DFT results

Formula, Symmetry, System, Functional, Mean atomic volume [Å³ per atom], expt.
Ta2O5, "Pmm2, No. 25", "(001) biaxial strain, ε = -3%", PET-OMAD-S+D3(BJ) (machine-learned potential), 11.8, unstrained Ta2O5 (Pmmm): volume 12.73 Å³/atom (diffraction)